Simulation summary

formula  space group  case  functional  remark  result  experiment
UPd5Al2  I4/mmm  -  LDA  -  net magnetization 0.3 μ_B/atom  -
Ta2AgNaN4  No. 5  chemically ordered, I-4  HSE06  -  lattice parameter a 7.333 Å; b 9.051 Å; c lattice constant 5.186 Å; ρ 7.484 g/cm³; mean NN distance 2.057 Å  -
PtCoBa2N  No. 123  pressure: 4 GPa  LDA  -  maximum spin magnetic moment on a single atom 0.610 μ_B  -
Mg3P2  No. 12  -  SevenNet-l3i5 (machine-learned potential)  -  volume 20 Å3/atom  Mg3P2 (Pn-3m): volume 20.75 Å³/atom (diffraction)
CaTiIrAl  P4/nmm  -1.5% biaxial strain in the (110) plane  LDA  doubtful: the average over energy may be far from the value at the Fermi level itself, and can even change the other way  N(E) within ~0.2 eV of EF 0.343 states/eV per atom  -
In2Si  No. 225  -  SCAN  -  volume 25 Å3/atom  -
MnFe3Ni12  P4/mmm  -0.5% uniaxial strain along [110]  CHGNet 0.3.0 (machine-learned potential)  -  strain energy Es 0.101 meV/atom; uniaxial stress σ (positive in tension) -0.619 GPa  -
Mn4CaBaP4  No. 6  -  PET-OMat-S (machine-learned potential)  -  Voigt–Reuss–Hill shear modulus 29.57 GPa; aggregate Young's modulus Y (VRH) 75.61 GPa; Poisson's ratio (Hill) 0.279; polycrystalline longitudinal sound velocity 4.491 km/s; transverse sound velocity vt of the polycrystalline aggregate 2.488 km/s; Debye temperature from elastic constants 314.2 K  -